1. Y3Al2GaO9 [P-3m1]: PBE volumetric mass density 5.592 g cm⁻³, mean NN distance 2.017 Å, a-axis lattice constant 5.307 Å, lattice parameter c 6.506 Å, mean bond length between the Y site and its 12 nearest neighbours 2.655 Å
2. Sn₂Co₃S₂ [R3̄m], spin-unpolarized: r²SCAN calculated E_gap 0.00 eV; vs experiment: Sn2Co3S2 (R-3m): band gap 0 eV (a metal, no gap)
3. Hf2SSe3 [P3m1], -1.5% biaxial strain in the (0001) plane, other dimensions held: PBE+D3(BJ) (remark: without LO-TO splitting) top zone-centre optical mode 310 cm-1
4. Cr2OSI2 [Pmm2]: r2SCAN+rVV10 highest spin moment of any atom 3.105 μ_B
5. ordered Al₁.₅Ga₀.₅S₃ [R3], +1.5% uniaxial strain parallel to [0001]: WC elastic strain energy 1.790 meV atom⁻¹, uniaxial normal stress (compression negative) 2.174 GPa
6. α-NaOH [Cmcm], +3% biaxial strain in the (001) plane: r²SCAN (remark: doubtful) minimum distance from Na to its nearest neighbors 2.290 Å
7. Mo₃Nb₂Hf₃N₈ [Pm], +3% uniaxial strain parallel to [100]: PET-OMat-S (machine-learned potential) elastic strain energy 8.954 meV atom⁻¹, uniaxial normal stress (compression negative) 8.439 GPa
8. wurtzite CdS, +1% uniaxial strain parallel to [112̄0]: PBEsol lowest q = 0 optical phonon frequency ν_opt (minus sign if imaginary) 43.68 cm-1
9. Nb₃V₃CN₅ [Cm]: PBE atomic volume 9.9 Å^3/atom
10. C [R-3m], started as R-3m (form 1): GFN1-xTB (tight binding) atomic volume 8.6 Å^3/atom; vs experiment: C (Fd-3m): volume 5.67 Å³/atom (diffraction)
11. Ga₉Co₃Gd [R32]: PBE+U formation enthalpy -0.36 eV/atom
12. Mn₆Ca₄O₁₃ [Fmm2]: r²SCAN magnetic moment 0.00 μ_B/atom
13. SnCd₃In₂O₈ [Cm]: r²SCAN atomic volume 14.4 Å^3/atom
14. fluorite-type ScH₂ [Fm3̄m], (001) in-plane biaxial strain of +1%: r²SCAN lowest q = 0 optical phonon frequency ν_opt (minus sign if imaginary) 978.2 cm-1
15. FePtPdNi [Pmmm], -1.5% biaxial strain in the (010) plane: PBEsol DOS near EF (about ±0.2 eV) 0.905 states/eV per atom, average Fermi velocity 3.151 10⁵ m/s, spin polarisation of the electronic states near the Fermi level -52.87 %, highest spin moment of any atom 3.112 μ_B, elastic strain energy 5.699 meV atom⁻¹, direction-averaged in-plane stress σip (positive for tension) -4.691 GPa
16. ordered In₀.₁₂₅Ga₀.₃₇₅Al₀.₅N [Pm]: PBEsol a-axis lattice constant 5.526 Å, unit-cell parameter b 3.186 Å, lattice parameter c 10.34 Å, volumetric mass density 4.962 g cm⁻³, mean NN distance 1.915 Å, angle between the a and c axes of the conventional cell 90.13 deg
17. WSTe [Pm]: LDA DOS near EF (about ±0.4 eV) 0.278 states/eV per atom
18. Li2GeTeO6 [R3], -1.5% biaxial strain in the (11-20) plane, other dimensions held: HSE06@PBE calculated E_gap 3.41 eV; vs experiment: unstrained Li2GeTeO6 (R3): band gap 4.65 eV (powder, diffuse reflectance)
19. CuNi [Fdd2]: PBEsol volumetric mass density 9.382 g cm⁻³, mean NN distance 2.452 Å, a-axis lattice constant 8.124 Å, unit-cell parameter b 8.572 Å, lattice parameter c 4.971 Å
20. MnKH₃ [Pm3̄m], ferromagnetic: r²SCAN (remark: doubtful) DOS near EF (about ±0.4 eV) 0.217 states/eV per atom, spin polarisation of the electronic states near the Fermi level -51.45 %
21. BiSnSbSe₄ [R3m], +1% uniaxial strain parallel to [0001]: r²SCAN atomic volume 27.5 Å^3/atom
22. RuMnO₃ [R3c], (0001) in-plane biaxial strain of +2%: r²SCAN (remark: doubtful) DOS near EF (about ±0.2 eV) 0.400 states/eV per atom, spin polarisation of the electronic states near the Fermi level 100 %, highest spin moment of any atom 3.428 μ_B
23. ordered Hf₀.₅Zr₀.₅NbO₄ [Pmm2]: SevenNet-l3i5 (machine-learned potential) formation enthalpy -2.79 eV/atom
24. MnAl2Te4 [Fmm2], -2.4% biaxial strain in the (001) plane, other dimensions held: PBEsol mean NN distance 2.620 Å, minimum distance from Te to its nearest neighbors 2.615 Å, maximum first-shell bond length around tellurium 2.641 Å